Calculated properties

zinc-blende InP, substitutional Pd on the In site, 1 of 16 replaced | HSE06 hybrid DFT (remark: doubtful: a hybrid seldom loses a moment, so this one has probably kept a false state from its start) | theoretical maximum gap around the Fermi energy 0.720 eV | theoretical HOMO-LUMO gap 0.000 eV | M_tot per cell 0.000 μ_B | largest single-site spin moment (m_max) 0.000 μ_B [measured: InP (F-43m): band gap = 1.3 eV (p-type)]
Ta₂CN [P6̄m2], (112̄0) slab, 4.5 Å thick film | BEEF-vdW | theoretical band gap 0.00 eV
Rh3CuAl4 [Pmmm], neutral Al-on-Rh antisite (site 1 of 2), 32-atom cell | r2SCAN+D3(BJ)-ATM | DOS within ~0.4 eV of EF 0.335 states/eV per atom
Na2LaSbTe3S [Pm] | PET-OMAD-S (machine-learned potential) | VRH shear modulus G 13.20 GPa | aggregate Young's modulus Y (VRH) 33.91 GPa | maximum zone-centre phonon frequency ω_max of the modelled cell 227.0 1/cm | νH 0.284 | polycrystalline longitudinal sound velocity 2.978 km/s | polycrystalline transverse sound velocity 1.636 km/s
ZrTi₂V₃C₆ [P1̄], neutral C vacancy defect (next to 2 Ti, 3 V and 1 Zr), 24-atom cell, μi = μi(pure element) | DFT (PBEsol) | E_f 0.25 eV
ordered Hf₀.₅Ti₁.₅VTa₂C₅ [Pm] | HSE06 hybrid DFT | theoretical band gap 0.00 eV
Pt2SSe2Te [P21] | r2SCAN-L | theoretical maximum gap around the Fermi energy 1.165 eV | theoretical HOMO-LUMO gap 1.165 eV
Nb5Ni [Cmmm] | r2SCAN+rVV10 | average volume per atom 16.6 Å3/atom [measured: Nb5Ni (Fd-3m): volume = 16.44 Å³/atom (diffraction)]
ordered InAs₀.₅Sb₀.₅ [P1], substitutional Ga on the In site (site 2 of 4), 1 of 16 replaced | HSE06 hybrid DFT | theoretical maximum gap around the Fermi energy 0.212 eV | theoretical HOMO-LUMO gap 0.212 eV [measured: InAs0.5Sb0.5 (alloy, zinc blende, F-43m): band gap = 0.11 eV (film, 5 K, magneto-infrared transmission)]
NbBSe [R3̄m], neutral Se vacancy defect, 24-atom cell, μi = μi(pure element) | SevenNet-l3i5 (machine-learned potential) (remark: doubtful: it includes the strain energy of another functional's geometry) | E_f 1.32 eV
K2ScInO4 [P2/m], N substituting for O (next to 2 In and 1 Sc), 1 in 16 | HSE06 hybrid DFT | theoretical maximum gap around the Fermi energy 2.227 eV | theoretical HOMO-LUMO gap 2.227 eV | M_tot per cell 1 μ_B | largest single-site spin moment (m_max) 0.744 μ_B
Pd₅Ag₂Au [Cmmm] | DFT (PBEsol) | DOS within ~0.4 eV of EF 0.898 states/eV per atom | VRH shear modulus G 50.62 GPa | aggregate Young's modulus Y (VRH) 138.6 GPa | maximum zone-centre phonon frequency ω_max of the modelled cell 211.4 1/cm | mixing enthalpy with respect to Cmmm Pd₅Ag₃ and Cmmm Pd₅Au₃ -2.901 meV/atom | νH 0.369
NbWTi₂O₈ [Cmm2] | DFT (PBEsol) | DOS within ~0.4 eV of EF 0.572 states/eV per atom
Sr3Al2Ge4 [C2/m], (110) surface, 15.8 Å film | HSE12 | theoretical band gap 0.00 eV
Nb₂WVS₈ [Pmm2] | PBEsol+DMFT | highest long-lived on-site d-electron moment in the paramagnetic (PM) phase 0.735 μ_B | largest instantaneous d-shell moment m_inst 1.897 μ_B | m*/m_band 1.437
Hf₂TaSn₂Se₁₀ [C2/m], neutral Se vacancy defect (next to 2 Hf and 1 Sn), 45-atom host supercell | r2SCAN+D3(BJ) | average nearest-neighbor outward relaxation at the defect site 0.311 Å | max. displacement of host atoms 0.446 Å
Fe₅IrCo₈ [Amm2] | r2SCAN meta-GGA | net spin moment 2.09 μ_B/atom
ordered Hf₀.₅Ti₀.₅Te₂ [Imma], (110) slab, 5.5 Å thick film | r2SCAN meta-GGA | theoretical minimum direct band gap 0.733 eV
TiMo₃S₂Te₆ [Pm], substitutional Bi on the Mo site (next to 2 S and 4 Te), 1 of 6 replaced | rVV10 | unit-cell edge length a 6.230 Å | b lattice parameter 3.601 Å | c 14.21 Å | average of the 6 shortest interatomic distances from the doping site 3.026 Å | ΔV_atom/V_atom 5.506 %
CrAl3 [P63/mmc] | PBEsol+DMFT | highest long-lived on-site d-electron moment in the paramagnetic (PM) phase 2.005 μ_B | largest instantaneous d-shell moment m_inst 2.710 μ_B
PtCu₂Al₂ [P3m1], (112̄0) slab, 8.1 Å thick film | BLYP (remark: doubtful: it includes the strain energy of another functional's geometry) | γ_surf 0.81 J m-2
InSb2Se [P-1], (010) surface, 20.9 Å film | DFT (PBEsol) (remark: doubtful: the cells may differ in a second way, such as a distortion that only some of them made, so their differences needn't come from the stated change) | E_vac − E_CBM 4.19 eV
Hf₂TiGeO₈ [P2], neutral Ti self-interstitial, 36-atom host supercell | HISS (remark: doubtful) | theoretical maximum gap around the Fermi energy 2.475 eV
TaNbW6 [P4/mmm], neutral Ta vacancy, 32-atom cell, from the pure elements | r2SCAN meta-GGA | E_f 4.65 eV